Relaxed structures from a DFT study of Sn on Se's site in ZnSe (F-43m); neutral

They can include metastable forms, forms that only their symmetry keeps from distorting, and reference structures, such as a clean host or a free molecule. Many lattices were held, and may come from another functional.

A supercell with the defect (107 Se, 1 Sn and 108 Zn atoms, net moment 2 μB), relaxed in r2SCAN:
216
Lattice="0 17.0006 0 -17.0006 0 0 0 0 17.0006" pbc="T T T"
Zn -5.668 0.001 0.001
Zn -2.829 2.84 0.018
Zn -5.667 5.668 0
Zn -8.497 8.503 -0.001
Zn -2.831 8.499 0
Zn -11.333 11.334 0
Zn -5.671 11.33 0
Zn 0.001 11.333 0.001
Zn -2.852 14.148 0.002
Zn -14.16 14.172 0.018
Zn -8.501 14.17 0
Se -9.92 1.42 1.413
Se -4.249 1.416 1.421
Sn -15.55 1.451 1.398
Se -1.396 4.233 1.44
Se -12.749 4.251 1.365
Se -7.083 4.25 1.416
Se -15.581 7.079 1.412
Se -9.909 7.092 1.415
Se -4.248 7.083 1.417
Se -12.75 9.918 1.416
Se -7.083 9.918 1.417
Se -1.415 9.917 1.418
Se -4.259 12.741 1.423
Se -15.584 12.752 1.42
Se -9.917 12.753 1.417
Se -12.767 15.605 1.44
Se -7.084 15.585 1.418
Se -1.435 15.565 1.429
Zn -8.505 0.004 2.83
Zn -11.353 2.846 2.803
Zn -5.669 2.835 2.836
Zn -14.155 5.646 2.803
Zn -8.504 5.666 2.831
Zn -2.83 5.666 2.831
Zn -16.996 8.496 2.83
Zn -11.335 8.497 2.831
Zn -5.669 8.498 2.832
Zn -14.166 11.332 2.836
Zn -8.502 11.332 2.832
Zn -2.837 11.325 2.836
Zn -11.335 14.17 2.831
Zn -5.675 14.163 2.836
Zn -0.003 14.15 2.845
Zn -2.85 16.997 2.845
Zn -0.084 2.821 3.015
Zn -14.18 16.917 3.015
Se -7.085 1.417 4.249
Se -9.926 4.247 4.239
Se -12.754 7.074 4.239
Se -7.086 7.084 4.246
Se -15.583 9.915 4.249
Se -9.917 9.914 4.246
Se -12.727 1.427 4.282
Se -1.495 1.382 4.348
Se -15.574 4.273 4.282
Se -4.253 4.254 4.252
Se -1.416 7.085 4.25
Se -4.254 9.913 4.251
Se -12.746 12.748 4.252
Se -7.088 12.746 4.251
Se -1.427 12.74 4.257
Se -15.618 15.505 4.348
Se -9.916 15.585 4.25
Se -4.26 15.574 4.257
Zn -11.314 -0.001 5.685
Zn -14.162 2.838 5.684
Zn -8.505 2.839 5.659
Zn -2.884 2.848 5.721
Zn -11.333 5.667 5.661
Zn -5.671 5.673 5.663
Zn -0.001 5.686 5.686
Zn -14.161 8.496 5.659
Zn -8.499 8.501 5.663
Zn -2.835 8.499 5.667
Zn -11.328 11.33 5.663
Zn -5.669 11.331 5.667
Zn -0.002 11.325 5.669
Zn -14.153 14.117 5.721
Zn -8.501 14.165 5.667
Zn -2.84 14.16 5.675
Zn -5.675 16.999 5.669
Zn -0.014 16.986 5.717
Se -15.583 1.418 7.094
Se -9.905 1.423 7.092
Se -4.279 1.408 7.112
Se -12.743 4.258 7.093
Se -7.087 4.255 7.077
Se -1.42 4.258 7.092
Se -15.578 7.095 7.092
Se -9.915 7.085 7.076
Se -4.253 7.086 7.081
Se -12.746 9.914 7.076
Se -7.084 9.916 7.082
Se -1.421 9.914 7.084
Se -15.592 12.721 7.112
Se -9.915 12.747 7.081
Se -4.256 12.745 7.088
Se -12.742 15.58 7.092
Se -7.087 15.579 7.084
Se -1.435 15.565 7.115
Zn -8.497 -0.001 8.502
Zn -11.327 2.838 8.505
Zn -5.682 2.843 8.507
Zn -0.002 2.839 8.505
Zn -14.162 5.674 8.505
Zn -8.497 5.675 8.494
Zn -2.837 5.676 8.503
Zn -11.326 8.503 8.494
Zn -5.667 8.502 8.5
Zn -0.001 8.504 8.502
Zn -14.157 11.318 8.507
Zn -8.498 11.334 8.5
Zn -2.836 11.33 8.502
Zn -11.325 14.164 8.503
Zn -5.671 14.165 8.502
Zn -0.002 14.154 8.516
Zn -14.162 16.998 8.505
Zn -2.846 16.998 8.516
Se -12.744 1.419 9.916
Se -7.082 1.416 9.915
Se -1.42 1.418 9.918
Se -15.582 4.256 9.916
Se -9.906 4.258 9.912
Se -4.256 4.258 9.913
Se -12.743 7.095 9.912
Se -7.081 7.087 9.915
Se -1.42 7.091 9.915
Se -15.585 9.919 9.915
Se -9.914 9.919 9.915
Se -4.252 9.917 9.919
Se -12.743 12.745 9.913
Se -7.084 12.749 9.919
Se -1.422 12.741 9.927
Se -15.582 15.581 9.917
Se -9.909 15.58 9.915
Se -4.259 15.578 9.927
Zn -11.325 -0.001 11.327
Zn 0.002 0.001 11.33
Zn -14.16 2.841 11.329
Zn -8.482 2.844 11.322
Zn -2.84 2.84 11.325
Zn -11.321 5.68 11.321
Zn -5.664 5.675 11.335
Zn -0.001 5.676 11.327
Zn -14.156 8.52 11.322
Zn -8.496 8.505 11.331
Zn -2.833 8.503 11.336
Zn -11.326 11.337 11.335
Zn -5.666 11.334 11.335
Zn -0.002 11.324 11.335
Zn -14.161 14.16 11.325
Zn -8.497 14.167 11.336
Zn -2.837 14.164 11.336
Zn -5.677 16.998 11.335
Se -15.58 1.42 12.741
Se -9.883 1.412 12.719
Se -4.261 1.424 12.739
Se -12.735 4.266 12.729
Se -1.426 4.26 12.735
Se -15.588 7.118 12.719
Se -9.91 7.091 12.747
Se -15.576 12.739 12.739
Se -12.741 15.574 12.735
Se -1.416 15.584 12.747
Se -7.075 4.258 12.751
Se -4.248 7.088 12.753
Se -12.743 9.926 12.751
Se -7.081 9.92 12.752
Se -1.419 9.917 12.757
Se -4.251 12.75 12.755
Se -9.912 12.752 12.753
Se -7.084 15.582 12.757
Zn -14.143 0.011 14.143
Zn -2.855 -0.001 14.143
Zn -16.99 2.857 14.143
Zn -11.279 2.852 14.111
Zn -14.148 5.721 14.111
Zn -0.001 14.145 14.143
Zn -8.501 -0.001 14.172
Zn -5.666 2.839 14.172
Zn -8.492 5.677 14.165
Zn -2.832 5.67 14.168
Zn -11.324 8.509 14.165
Zn -5.664 8.504 14.169
Zn -0.001 8.499 14.172
Zn -14.162 11.335 14.173
Zn -8.496 11.336 14.169
Zn -2.835 11.334 14.17
Zn -11.331 14.168 14.168
Zn -5.667 14.166 14.17
Se -12.673 1.42 15.492
Se -1.441 1.44 15.545
Se -15.58 4.327 15.492
Se -15.561 15.56 15.545
Se -7.082 1.418 15.585
Se -9.904 4.261 15.574
Se -4.244 4.251 15.59
Se -12.74 7.096 15.574
Se -7.078 7.089 15.585
Se -1.415 7.079 15.59
Se -15.582 9.919 15.585
Se -9.911 9.923 15.585
Se -4.248 9.918 15.587
Se -12.75 12.757 15.59
Se -7.082 12.753 15.587
Se -1.415 12.752 15.584
Se -9.921 15.586 15.59
Se -4.248 15.585 15.585
Zn -14.154 2.846 16.821
Zn -0.109 16.892 16.863
Zn -11.348 0.012 16.999
Zn -8.503 2.837 16.997
Zn -16.989 5.652 16.999
Zn -11.322 5.679 16.996
Zn -14.164 8.498 16.998

A supercell with the defect (31 Se, 1 Sn and 32 Zn atoms, net moment 2 μB), relaxed in HSE06 with r2SCAN's correction to the forces for the k-mesh:
64
Lattice="0 11.401 0 -11.401 0 0 0 0 11.401" pbc="T T T"
Zn -2.828 2.83 0.005
Zn -5.692 5.706 0.004
Zn -0.021 5.702 0.028
Zn -2.858 8.543 0.003
Zn -8.571 8.571 0.004
Zn -5.698 11.379 0.029
Sn -10.059 1.345 1.44
Se -4.269 1.422 1.423
Se -7.119 4.282 1.442
Se -9.98 7.132 1.424
Se -4.279 7.122 1.425
Se -1.417 9.985 1.357
Se -1.403 4.252 1.454
Se -7.15 9.997 1.453
Zn -2.846 5.7 2.842
Zn -5.702 8.555 2.842
Zn -0.022 8.581 2.816
Zn -2.821 11.381 2.816
Zn -5.676 2.841 2.857
Zn -8.559 5.725 2.857
Zn -8.443 0.032 3.049
Zn -11.367 2.959 3.05
Se -1.439 1.419 4.294
Se -4.269 4.289 4.272
Se -7.113 7.131 4.272
Se -1.424 7.139 4.254
Se -9.983 9.963 4.294
Se -4.262 9.977 4.253
Se -7.035 1.475 4.379
Se -9.925 4.367 4.38
Zn -2.866 2.851 5.703
Zn -5.701 5.699 5.705
Zn -0.029 5.744 5.727
Zn -8.55 8.535 5.704
Zn -2.865 8.536 5.682
Zn -5.657 11.372 5.726
Zn -0.016 11.385 5.713
Zn -8.535 2.865 5.754
Se -9.98 1.421 7.121
Se -4.282 1.431 7.122
Se -1.44 4.289 7.113
Se -9.971 7.12 7.123
Se -4.278 7.123 7.126
Se -7.112 9.961 7.113
Se -1.45 9.953 7.113
Se -7.108 4.293 7.165
Zn -0.042 2.825 8.523
Zn -0.038 8.496 8.515
Zn -8.577 11.358 8.522
Zn -2.906 11.366 8.515
Zn -5.684 2.843 8.559
Zn -8.557 5.719 8.559
Zn -2.871 5.685 8.557
Zn -5.716 8.53 8.557
Se -1.516 1.42 9.876
Se -9.981 9.884 9.875
Se -7.117 1.38 9.95
Se -10.019 4.284 9.951
Se -4.275 4.266 9.998
Se -7.134 7.125 9.998
Se -1.443 7.102 9.978
Se -4.299 9.958 9.977
Zn -11.382 0.018 11.187
Zn -8.403 2.997 11.22

A supercell with the defect (31 Se, 1 Sn and 32 Zn atoms, net moment 2 μB), relaxed in PBEsol with r2SCAN's correction to the forces for the k-mesh:
64
Lattice="0 11.2805 0 -11.2805 0 0 0 0 11.2805" pbc="T T T"
Zn -0.097 11.185 0.035
Sn -9.86 1.422 1.372
Se -4.228 1.413 1.403
Se -1.419 4.249 1.389
Se -6.978 4.301 1.417
Se -4.231 7.05 1.409
Se -9.868 7.053 1.404
Se -1.493 9.789 1.426
Se -7.032 9.861 1.389
Zn -5.624 2.831 2.814
Zn -2.826 5.646 2.82
Zn -8.449 5.656 2.814
Zn -0.01 8.445 2.816
Zn -5.636 8.453 2.82
Zn -2.837 11.271 2.816
Zn -0.082 2.923 2.932
Zn -8.355 11.201 2.931
Se -1.431 1.398 4.242
Se -4.216 4.236 4.233
Se -1.409 7.042 4.234
Se -7.046 7.063 4.234
Se -9.882 9.851 4.241
Se -4.239 9.87 4.233
Se -7.011 1.437 4.261
Se -9.844 4.269 4.26
Zn -5.639 5.64 5.637
Zn -2.828 8.452 5.635
Zn -0.001 11.279 5.648
Zn -8.461 2.819 5.663
Zn -2.826 2.82 5.653
Zn -0.009 5.647 5.662
Zn -8.461 8.455 5.652
Zn -5.633 11.27 5.662
Se -4.226 1.412 7.043
Se -4.231 7.05 7.047
Se -9.871 7.055 7.044
Se -1.416 9.865 7.037
Se -9.872 1.409 7.052
Se -7.041 4.24 7.05
Se -1.4 4.219 7.053
Se -7.062 9.88 7.053
Zn -5.629 2.82 8.448
Zn -2.821 5.629 8.449
Zn -8.461 5.653 8.448
Zn -0.014 8.447 8.444
Zn -5.652 8.46 8.449
Zn -2.834 11.27 8.443
Zn -0.002 2.804 8.481
Zn -8.478 11.276 8.48
Se -7.031 1.419 9.844
Se -9.858 4.249 9.846
Se -1.431 1.384 9.853
Se -4.222 4.229 9.86
Se -1.413 7.041 9.855
Se -7.05 7.058 9.861
Se -9.898 9.849 9.854
Se -4.238 9.867 9.854
Zn -5.636 0.011 11.265
Zn -2.818 2.805 11.266
Zn -8.353 2.923 11.261
Zn -11.267 5.643 11.265
Zn -5.61 5.668 11.254
Zn -2.857 8.423 11.251
Zn -8.476 8.462 11.265
